Experiment gives the (110) surface of InP (F-43m) an electron affinity of 4.4 eV ((110) face, derived from the photoelectric threshold).
Task: estimate the HSE12s result for the (110) surface of zinc-blende InP (space group F-43m) (18.7 Å film).
Answer: EA 3.93 eV

Q: What does GGA-PBEsol give for the (110) surface of Be2SeTe (space group I-42d) (5.7 Å film)?
A: The EA is 4.42 eV.